| crystal | space group | method | result | measured |
|---|---|---|---|---|
| CuInHfS3 | #63 | DFT-r2SCAN | energy of formation -1.10 eV per atom | - |
| Ba2TaO4 | I4/mmm | DFT-r2SCAN | energy of formation -3.05 eV per atom | - |
| KF·4H2O | P21/c | r2SCAN+rVV10 | volume 10.2 Å³ per atom | volume 10.71 Å³/atom (diffraction) |
| MnF2 | #141 | r2SCAN+U | computed band gap 3.68 eV | MnF2 (rutile, P42/mnm): band gap 9.0 eV |
| LiFeIr2 | #225 | DFT-r2SCAN | density 14.75 g/cm³; energy above competing phases 77 meV/atom; cohesive energy 5.29 eV/atom; states at Fermi level 0.47 per eV per atom | - |
| La2Nb2O7Br2 | #84 | DFT-r2SCAN | density 5.62 g/cm³; energy above competing phases 53 meV/atom; cohesive energy 6.38 eV/atom | - |
| InPO4 | Imma | DFT-r2SCAN | bulk modulus 100 GPa | InPO4 (Cmcm): bulk modulus 97 GPa (powder, synchrotron XRD in a diamond anvil cell) |
| K3Cu3W2S7 | #4 | DFT-HSE06 | computed least direct gap 0.65 eV; computed band gap with spin-orbit coupling 0.61 eV | - |